DFT results

monoclinic Mg2SiGeP2As2 (C2, monoclinic), C2 order with 67% unlike pairs | r2SCAN meta-GGA | mean atomic volume: 22.6 Å3/atom
rhombohedral Al7PAs6 (R3m, rhombohedral), +2% biaxial strain in the (0001) plane | DFT (PBEsol) | mean atomic volume: 23.2 Å3/atom
trigonal Ga2Sb4P5As (P3m1, trigonal) | r2SCAN meta-GGA (remark: doubtful: it relaxed to a cell whose proportions differ from the given one's by over 8%) | mean atomic volume: 30.2 Å3/atom
trigonal Ba3MgTa2S9 (P-3m1, trigonal) | MACE-MPA-0 (machine-learned potential) | mean atomic volume: 24.0 Å3/atom
Mn2FeIr2CoGa2 (P-4m2) | DFT (PBEsol) | mean atomic volume: 12.5 Å3/atom
trigonal Sr6Pt2Au (P-31m, trigonal) | r2SCAN meta-GGA | mean atomic volume: 39.0 Å3/atom
RuCo4Cu4 (I4/mmm) | r2SCAN meta-GGA | mean atomic volume: 11.6 Å3/atom
AgAlSe2 (P-4m2), +3% biaxial strain in the (001) plane | HSE06 hybrid DFT | mean atomic volume: 25.3 Å3/atom [lab value: unstrained AgAlSe2 (I-42d): volume 23.83 Å³/atom (diffraction)]
trigonal WCrSi4C6 (P3m1, trigonal), +0.8% biaxial strain in the (0001) plane | r2SCAN meta-GGA | mean atomic volume: 11.1 Å3/atom
AgRh7 (R-3m) | r2SCAN meta-GGA | mean atomic volume: 14.2 Å3/atom
tetragonal HfMn2AsP (P4/mmm, tetragonal) | r2SCAN meta-GGA | mean atomic volume: 13.8 Å3/atom
monoclinic Zr4Hg (C2/m, monoclinic) | SOGGA | mean atomic volume: 21.6 Å3/atom
Ta2Si (I4/mcm), +0.8% uniaxial strain along [110] | r2SCAN meta-GGA | mean atomic volume: 16.1 Å3/atom
monoclinic Sr2CoN2O8 (C2/m, monoclinic), at 2 GPa | PET-OMat-S (machine-learned potential) | mean atomic volume: 13.0 Å3/atom
orthorhombic HgZn4S4Te (Imm2, orthorhombic) | r2SCAN meta-GGA | mean atomic volume: 22.3 Å3/atom
Bi2S3 (R-3m), at 2 GPa | r2SCAN meta-GGA | mean atomic volume: 23.6 Å3/atom [lab value: Bi2S3 (Pnma) at ambient pressure: volume 24.91 Å³/atom (diffraction)]
trigonal Pt2Ga2Sn (P-3m1, trigonal) | HSE06 hybrid DFT | mean atomic volume: 18.1 Å3/atom
tetragonal CTe2 (P4_2/mnm, tetragonal) | HSE06+D3 | mean atomic volume: 40.4 Å3/atom
Ge7C (Pmm2) | r2SCAN meta-GGA | mean atomic volume: 19.8 Å3/atom
triclinic C18H16Cl2N4Pd (P-1, triclinic), at 1 GPa | HSE06+D3 | mean atomic volume: 9.9 Å3/atom [lab value: C18H16Cl2N4Pd (P-1) at ambient pressure: volume 10.83 Å³/atom (293 K, diffraction)]
orthorhombic WRu (Imma, orthorhombic) | PET-OMat-S (machine-learned potential) | mean atomic volume: 15.4 Å3/atom
Sc2CoPb (P4/mmm) | DFT-LDA | mean atomic volume: 18.5 Å3/atom
monoclinic BaSiP2O8 (C2/m, monoclinic) | DFT (PBEsol) | mean atomic volume: 12.4 Å3/atom
orthorhombic Re2AlGaSi2 (Pmma, orthorhombic) | PET-OMAD-S (machine-learned potential) | mean atomic volume: 13.5 Å3/atom